DFT results

Measurements on Cu (Fm-3m) find a mean surface energy of 1.78 J/m².
Task: estimate the SevenNet-l3i5 (machine-learned potential) result for the (11-20) facet of hcp Cu (7.7 Å thick layer).
Answer: E_surf 1.6 J m⁻²

Q: What does HSE give for a neutral vacancy on the Ge sublattice (next to 4 Si) in ordered Ge0.4Si0.6 (Cm, No. 8) (simulation box of 30 atoms)?
A: The total spin moment per cell is 2 μB and the maximum spin magnetic moment on a single atom is 0.161 μB.

Task: estimate the GGA-PBEsol result for ordered Ta0.5Nb0.5Ga3 (P4/mmm, No. 123).
Answer: N(E) within ~0.4 eV of EF 0.221 states/eV per atom

Q: What does GGA-PBEsol give for the (001) surface of rock-salt GeC (Fm-3m) (15.2 Å film)?
A: The workfunction is 4.6 eV.

As measured, GaInS3 (P61) has a band gap of 2.73 eV (imaging spectroscopic ellipsometry).
Task: estimate the HSE06@PBE result for GaInS3 (C2/m, No. 12).
Answer: calculated E_gap 1.7 eV

Task: estimate the GGA-PBEsol result for the (10-10) facet of AlCTi2 MAX phase (P63/mmc, No. 194) (5.3 Å thick layer).
Answer: N(E) within ~0.2 eV of EF 0.822 states/eV per atom

Task: estimate the PBE+D3(BJ) result for a 2D slab of S2Se4Sn3 (C2/m, No. 12) (layer count 1).
Answer: valence band maximum below the vacuum level 6.0 eV

Q: What does r2SCAN+D3(BJ) give for a sheet of GeCrTe3 (R-3) (1 layer)?
A: The conduction band minimum below the vacuum level is 4.4 eV.

Q: What does GGA-PBEsol give for the (001) facet of rutile-type CrO2 (7.2 Å thick layer)?
A: The E_surf is 1.8 J m⁻².

Task: estimate the GGA-PBEsol result for the (11-20) facet of AsCaSbZn2 (P3m1, No. 156) (6.4 Å thick layer).
Answer: calculated E_gap 0.6 eV

Task: estimate the PBE+D3(BJ) result for MoS4Ta (Pm, No. 6).
Answer: volume per atom 18 Å^3/atom

Q: What does GGA-PBEsol give for the (010) facet of ordered In0.25Ga0.75As (Cm, No. 8) (8.2 Å thick layer)?
A: The conduction band minimum below the vacuum level is 3.8 eV.